DFT results

DFT-LDA gives a (010)-oriented surface of HgCsFCl$_2$ (P2$_1$/m) (d$_{slab}$ = 9.0 Å) (remark: doubtful: it includes the strain energy of another functional's geometry) a surface energy γ of 0.24 J m-2.
r2SCAN+D3(BJ) predicts that selenium incorporated on the arsenic sublattice in Bi$_4$As$_2$S$_3$ (P$\bar{3}$m1) (1 out of 8) has an energy of substitution of -0.37 eV.
HSE gives a neutral In vacancy (site 2 of 2) in In4GaAlN6 (R3) (24-atom cell, from the pure elements) (remark: doubtful: it includes the strain energy of another functional's geometry) a defect formation enthalpy ΔH$_f$ of 6.03 eV.
GGA-PBEsol predicts that silver incorporated on the copper sublattice in Ir$_4$Cu$_3$CaO$_{12}$ (Im$\bar{3}$) (1 out of 6) has a mean density of states in a window of roughly ±0.4 eV centred on E$_F$ of 0.671 states/eV per atom.
PBEsol+U predicts that a (11$\bar{2}$0) slab of V$_3$PO$_7$ (about 8 Å thick, orientation given in the ordered crystal's axes, with titanium in place of the outermost vanadium) has a maximum local spin moment of 2.718 Bohr magnetons.
DFT-LDA predicts that selenium incorporated on the arsenic sublattice in AsP$_3$ (R3m) (1 out of 16) (remark: doubtful: it includes the strain energy of another functional's geometry) has an energy of substitution of 0.92 eV.
r²SCAN predicts that the (110) surface of Pt4Ag5 (I4/mmm) (12.0 Å film) has a work function φ of 5.30 eV.
HSE12 gives a neutral Sn vacancy (8-fold site) in HfSn2SiO8 (I-4m2) (48-atom cell) (remark: doubtful) a theoretical widest gap in the density of states around E$_F$ of 2.738 eV.
GGA-PBEsol predicts that AgTiHfHg (Cmm2) has a cell parameter a of 4.399 Å, a lattice constant b of 4.388 Å, a unit-cell edge length c of 7.747 Å, a crystallographic density D$_x$ of 11.88 g/cc, a mean distance to the closest neighbouring atom of 2.911 Å and an average distance from Hg to its 12 nearest neighbors of 2.977 Å.
MACE-MPA-0 (machine-learned potential) predicts that La3GeS2 (Immm) (remark: without LO-TO splitting) has an ω$_{max}$(Γ) of 214 cm⁻¹.
HISS gives brownmillerite-type GaMnSr$_2$O$_5$ a maximum local spin moment of 3.526 Bohr magnetons. In experiments on it, the ordered moment is 3.16 μB (for Mn, neutron powder diffraction).
HSE predicts that manganese incorporated on the copper sublattice in Al$_5$CuTa$_2$ (P4/mmm) (1 out of 4) (remark: doubtful: it includes the strain energy of another functional's geometry) has an energy of substitution of -0.08 eV.